First-principles data

Cd3ZnS2Te2 in R3m, -0.5% biaxial strain in the (0001) plane by DFT-r2SCAN => volume 28 Å³ per atom
Mn₃FeCo₂Ni₆ in Pmm2, orthorhombic, +2% biaxial strain parallel to (001) by DFT-r2SCAN (remark: doubtful: it relaxed to a cell whose proportions differ from the given one's by over 8%) => volume 12 Å³ per atom
MoRu3Ni2 in Amm2 by DFT-PBEsol => volume 13 Å³ per atom
BiTaS₄ in P2/m, monoclinic by r2SCAN+D3(BJ)+SOC => volume 23 Å³ per atom
BaCu₂SiSe₄ in I222, orthorhombic, +0.8% uniaxial strain parallel to [100] by DFT-HSE06 => volume 26 Å³ per atom
Au₂InBi in P4/mmm, tetragonal by LAK => volume 27 Å³ per atom
2H-BaNiO₃, +2% biaxial strain parallel to (112̄0) by vdW-DF3-opt2 => volume 14 Å³ per atom; vs experimental value: unstrained BaNiO3 (P63/mmc): volume = 13.20 Å³/atom (diffraction)
Au₆InSb in Pmm2, orthorhombic, +1.5% uniaxial strain parallel to [100] by DFT-r2SCAN => volume 19 Å³ per atom
V₅Ru₃ in P4/mmm, tetragonal by rVV10 => volume 14 Å³ per atom
PbGe₂SSe₂ in Imm2, orthorhombic, at 6 gigapascals by DFT (LDA) => volume 21 Å³ per atom
PbMgS₂ in Pmmn, orthorhombic by DFT-r2SCAN => volume 23 Å³ per atom
Y₂SnTe₄ in Cm, monoclinic, at 1 gigapascals by PET-OMat-S (machine-learned potential) => volume 34 Å³ per atom
MgCd₂Se₃ in P3m1, trigonal by DFT-r2SCAN => volume 28 Å³ per atom
V₈Re in I4/mmm, tetragonal by HSE12s => volume 13 Å³ per atom
ordered SnS₁.₂₅Se₀.₅Te₀.₂₅ in P3m1, trigonal, -2.25% uniaxial strain parallel to [112̄0] by rev-vdW-DF2 => volume 25 Å³ per atom
Yb2PdAuSb2 in P-4m2 by DFT-HSE06 => volume 25 Å³ per atom
Pb₂SnZn₂Te₅ in R3m, rhombohedral by DFT-PBEsol => volume 28 Å³ per atom
Au5NiSb in P4/mmm by DFT-PBEsol => volume 18 Å³ per atom
Zr₃Se₂ in I4/mmm, tetragonal, at 3 gigapascals by GFN1-xTB (tight binding) => volume 23 Å³ per atom
Th3P4-type La₃Te₄ by MACE-MPA-0 (machine-learned potential) => volume 33 Å³ per atom; vs experimental value: volume = 31.88 Å³/atom (diffraction)
C₆H₃F₅O₃Se in P1̄, triclinic, at 0.5 gigapascals by PBEsol+D3 => volume 10 Å³ per atom
C₂H₄Sb₄ in Cc, monoclinic, at 4.5 gigapascals by PET-MAD-S 1.6+D3(BJ) (machine-learned potential) => volume 15 Å³ per atom
CaYB2S6 in R-3, at 1 GPa by DFT-PBEsol => volume 22 Å³ per atom
CCl4 in Fdd2 by r2SCAN+D3(BJ) => volume 26 Å³ per atom
VCrB₄ in Pmma, orthorhombic by r2SCAN+rVV10 => volume 8 Å³ per atom
Pd7GeSi6 in P4/mmm by MACE-MPA-0 (machine-learned potential) => volume 15 Å³ per atom
L12 Fe₃Pt in Pm3̄m, cubic by MEAM (force field) => volume 13 Å³ per atom; vs experimental value: volume = 14.49 Å³/atom (diffraction)
Nb₂Co₂GaSb in I4̄2d, tetragonal by DFT-HSE06 => volume 16 Å³ per atom
Rb₂TeCl₄Br₂ in I4/mmm, tetragonal by OFR2 => volume 30 Å³ per atom
TiPdPb in F4̄3m, cubic by SCAN => volume 20 Å³ per atom
Nd2Co2Al in Immm, at 20 GPa by DFT-PBEsol => volume 15 Å³ per atom
MnNi₅ in P6̄2m, hexagonal by MEAM (force field) => volume 11 Å³ per atom